BaSrCdLaTe4 in #10 / r²SCAN / calculated energy band gap 0.00 eV
ordered Cs1.5K1.5As in #166 / HSE06 / atomic volume 52.8 Å3/atom
Fe3Pt2Ni3 in #160 / PBEsol+DMFT / largest paramagnetic-state d-shell local moment at long times 2.337 Bohr magnetons / highest instantaneous on-site magnetic moment of the d electrons 2.654 Bohr magnetons
ErOH in F-43m / PBEsol / ρ 8.791 g/cc / ⟨dNN⟩ 2.244 Å / cell parameter a 5.183 Å / average Er-site bond length (8 nearest neighbors) 2.244 Å [expt.: a = 5.246 Å (295 K, neutron powder diffraction)]
Ba3SrNb2O9 in P-3m1 / PBEsol / calculated energy band gap 3.05 eV
Nb3TeSe in #63 / r2SCAN+D3(BJ) / enthalpy of formation -0.56 eV/atom
ordered Hg0.5Cd0.5Te in #115 / HSE06 / calculated energy band gap 0.73 eV
NiNbGe2 in #129, AFM stacking of FM (001) layers / r²SCAN (remark: doubtful: it includes the strain energy of another functional's geometry) / ΔE relative to the ferromagnetic (FM) start -4.91 meV per Ni atom